* cubic AtBaKO6Sr in F-43m: DFT (r2SCAN) formation energy -1.78 eV/atom
* AgNCO in P21/m, at 3 GPa: HSE06+D3 volume 13.7 Å³/atom; vs expt.: AgNCO (P21/m) at ambient pressure: volume = 14.89 Å³/atom (diffraction)
* 2H-BaNiO3: SCAN hole mass (harmonic mean over directions) 2.022 m_e
* rock-salt TlCl in Fm-3m, +2% biaxial strain in the (110) plane, other dimensions held: DFT-PBEsol mean distance to the nearest neighbour 3.197 Å, shortest distance from Tl to its first shell of neighbours 3.197 Å, longest distance from Tl to its first shell of neighbours 3.228 Å
* tetragonal FeGa2Ti2 in P4/mbm: DFT-PBEsol net magnetic moment 0.17 μB/atom
* Ba2Lu2O5 in Ima2: PBEsol+D3(BJ) mean electron effective mass 0.45 m_e
* W5Mo4Fe in P4/mmm: AM05 (remark: doubtful: it includes the strain energy of another functional's geometry) formation energy 0.05 eV/atom
* RbKSc2S4 in P-6m2: DFT (r2SCAN) volume 23.7 Å³/atom
* cubic H6Rb3Rh in Fm-3m, at 3 GPa: DFT-PBEsol median energy of the optical transitions 6.465 eV
* tetragonal RuTa8 in I4/mmm, (100) in-plane biaxial strain of +1.5%: DFT (r2SCAN) lattice constant c 3.297 Å, density 16.12 g/cm³, mean distance to the nearest neighbour 2.823 Å, shortest distance from Ta to its first shell of neighbours 2.805 Å, longest distance from Ta to its first shell of neighbours 3.372 Å, strain normal to the (100) plane -1.651 %
* Al8SiCN4S2 in Amm2, -4.5% uniaxial strain along [100]: MS0 density of states within about 0.4 eV of the Fermi level 0.098 states/eV per atom
* AgCu2GaTe4 in Fmm2: MS-PBEl density of states within about 0.4 eV of the Fermi level 0.556 states/eV per atom
* Na2SnCl4I2 in I4/mmm: DFT-PBEsol mean electron effective mass 0.33 m_e
* cubic Ba2CoSe6Sr in Fm-3m: DFT (r2SCAN) volume 28.6 Å³/atom
* CO2 in P6222: GW (G0W0@HSE06) calculated band gap 10.24 eV
* monoclinic As4BaFe2O14 in C2/c: MACE-MPA-0 (machine-learned potential) (remark: not the ground state) lowest optical phonon at the zone centre (negative if imaginary) 28.26 cm⁻¹
* rutile O2Ti: GFN1-xTB (tight binding) volume 9.3 Å³/atom; vs expt.: volume = 10.41 Å³/atom (diffraction)
* tetragonal CoPt3 in P4/nmm, in the CoMn3 lattice: r²SCAN+rVV10 (remark: doubtful) largest spin moment on one atom 1.533 μB; vs expt.: unstrained CoPt3 (Pm-3m): ordered moment = 1.64 μB (for Co, polarized neutron diffraction)
* trigonal AsGa5InSb5 in P3m1, in the InAl5AsSb5 lattice: hybrid DFT (HSE06) calculated smallest direct gap 0.490 eV
* orthorhombic C2PtTb in Amm2, under uniaxial strain of +1% in the [100] direction: hybrid DFT (HSE06) calculated band gap 0.00 eV
* tetragonal GaIn2N3 in P-4m2: DFT-PBEsol (remark: without LO-TO splitting) highest zone-center phonon frequency 611 cm-1
* tetragonal Hf3O10Sr4 in I4/mmm, at 5 GPa: DFT (r2SCAN) hole mass (harmonic mean over directions) 1.345 m_e
* trigonal NbSe6TaTe2W2 in P3m1: r²SCAN+rVV10 formation energy -0.48 eV/atom
* tetragonal spinel O4V2Zn, (100) in-plane biaxial strain of +1%: BEEF-vdW density of states within about 0.4 eV of the Fermi level 0.598 states/eV per atom, largest spin moment on one atom 1.640 μB; vs expt.: unstrained O4V2Zn (I41/amd): ordered moment = 0.65 μB (for V, 1.8 K, neutron powder diffraction)